DFT results

| compound | symmetry | system | functional | remark | result | experiment |
|---|---|---|---|---|---|---|
| Ti6InBi | P-6m2 | - | LDA | - | electronic DOS in a window of about ±0.2 eV centered on the Fermi energy 1.157 states/eV per atom | - |
| MgAl2GeN4 | I-42m | - | HSE06 | - | calculated E_g 4.73 eV | - |
| gallium aluminum tungsten oxide GaAlWO6 | P-31c, #163 | - | PBEsol | - | K_0 202 GPa | - |
| silver copper fluoride AgCuF6 | R-3, #148 | +1.2% (11-20) biaxial strain | PBEsol | without LO-TO splitting | highest optical phonon frequency at Γ 531 cm^-1 | - |
| zinc indium gallium sulfide ZnInGaS4 | I-4, #82 | - | HSE06 | - | electron effective mass m* 0.22 m_0 | - |
| 2H-NiBaO3 | - | uniaxially strained by -2% along [0001] | LDA | - | calculated E_g (direct) 1.173 eV | - |
| TiSnPtSe6 | P3m1 | - | optB88-vdW | - | formation energy per atom -0.60 eV atom⁻¹ | - |
| intermetallic Ag5Cu | Pmmm, #47 | - | SG4 | - | electronic DOS in a window of about ±0.2 eV centered on the Fermi energy 0.268 states/eV per atom | - |
| GaHg2CuTe2SeS | P1, #1 | - | LDA | - | energy of mixing ΔE_mix (reference states: CuHg2GaTe3S and CuHg2GaSe3S, both in space group Cm) 1.151 meV/atom | - |
| B19 AuTi | Pmma, #51 | -1% (100) biaxial strain | EAM (force field) | - | volume 17.7 Å³ per atom | unstrained AuTi (Pm-3m): volume 17.23 Å³/atom (diffraction) |
| BeZnGe2N4 | I-4 | - | PBEsol | - | formation energy per atom -0.52 eV atom⁻¹ | - |
| indium gallium yttrium phosphide InGaYP3 | P63mc, #186 | - | PBEsol | without LO-TO splitting | highest optical phonon frequency at Γ 360 cm^-1 | - |